Calculated properties

Within HSE06, a randomly mixed alloy of Zn(V$_{0.75}$Rh$_{0.25}$)$_2$O$_4$ (I4$_1$/a) is found to have a calculated band gap E$_g$ of 2.83 eV.
A randomly mixed alloy of Pb$_{0.875}$Cr$_{0.125}$S (Fm$\bar{3}$m) was studied in HSE06, where its calculated band gap E$_g$ equals 0.70 eV.
A random alloy of GaSe0.375S0.625 (P63/mmc) was studied in HSE06, where its calculated band gap E$_g$ equals 2.19 eV.
A randomly mixed alloy of Cu$_2$CdSnTe$_{3.6}$S$_{0.4}$ (I$\bar{4}$2m) was studied in HSE06, where its calculated band gap E$_g$ equals 0.69 eV.
Within HSE06, a randomly mixed alloy of AgAl$_{0.733}$Sc$_{0.267}$O$_2$ (R$\bar{3}$m) is found to have a calculated band gap E$_g$ of 2.93 eV.
A randomly mixed alloy of ZnS$_{0.933}$O$_{0.067}$ (P6$_3$mc) was studied in HSE06, where its calculated band gap E$_g$ equals 2.99 eV.
Within HSE06, a randomly mixed alloy of HgZnSe (Hg fraction 0.743) (F$\bar{4}$3m) is found to have a calculated band gap E$_g$ of 0.39 eV.
Within r2SCAN, triclinic Al$_4$Y$_4$O$_{11}$ (P1) is found to have a calculated band gap E$_g$ of 2.20 eV.
A randomly mixed alloy of GaAlO$_3$ (C2/m) was studied in HSE06, where its calculated band gap E$_g$ equals 5.16 eV. Experimentally, GaAlO3 (alloy, R-3c) has a band gap of 6.45 eV (film, XPS energy-loss onset).
Within HSE06, a random alloy of Zn0.625Cd0.375Te (P63mc) is found to have a calculated band gap E$_g$ of 1.99 eV.
Within HSE06, a randomly mixed alloy of (V$_{0.25}$Cr$_{0.75}$)$_2$WO$_6$ (P4$_2$/mnm) is found to have a calculated band gap E$_g$ of 2.13 eV.
Within r2SCAN+rVV10, AgHg2GaSe4 (I-42m) is found to have a calculated band gap E$_g$ of 0.00 eV.
Within r2SCAN, monoclinic GeTa$_2$O$_6$ (Cc) is found to have a calculated band gap E$_g$ of 2.66 eV.
monoclinic HfS$_3$ (P2$_1$/m) was studied in r2SCAN+rVV10, where its calculated band gap E$_g$ equals 1.42 eV. As measured, it has an optical gap of 2.8 eV (ZrSe3 type, optical absorption).
Within HSE06, a randomly mixed alloy of ZnTeS (S fraction 0.511) (F$\bar{4}$3m) is found to have a calculated band gap E$_g$ of 2.25 eV.
monoclinic MnBiCl$_6$ (C2) was studied in r2SCAN+U+rVV10, where its calculated band gap E$_g$ equals 0.55 eV.
Within HSE06, a randomly mixed alloy of Ag$_{2.25}$Cu$_{0.75}$PS$_4$ (Pmn2$_1$) is found to have a calculated band gap E$_g$ of 2.27 eV.
Within HSE06, a randomly mixed alloy of IrSbSTe (Te fraction 0.75) (P2$_1$3) is found to have a calculated band gap E$_g$ of 1.47 eV.
Within HSE06, a randomly mixed alloy of Cu$_2$HgSiSe$_{0.417}$S$_{3.583}$ (Pmn2$_1$) is found to have a calculated band gap E$_g$ of 1.58 eV.
A randomly mixed alloy of As$_2$Te$_{1.5}$Se$_{1.5}$ (C2/m) was studied in HSE06, where its calculated band gap E$_g$ equals 0.86 eV. Experiment gives undoped As2Te1.5Se1.5 (alloy, amorphous) an optical gap of 0.94 eV (optical absorption edge).
Within HSE06, a random alloy of In2V0.375Ti0.625O5 (Pna21) is found to have a calculated band gap E$_g$ of 2.21 eV.
A random alloy of ZnV1.5Fe0.5O4 (I41/a) was studied in HSE06, where its calculated band gap E$_g$ equals 2.25 eV.
A randomly mixed alloy of (Bi$_{0.75}$Cr$_{0.25}$)$_2$Te$_3$ (R$\bar{3}$m) was studied in HSE06, where its calculated band gap E$_g$ equals 0.57 eV.
Within r2SCAN, hexagonal Sc$_2$O$_2$S (P6$_3$/mmc) is found to have a calculated band gap E$_g$ of 2.36 eV.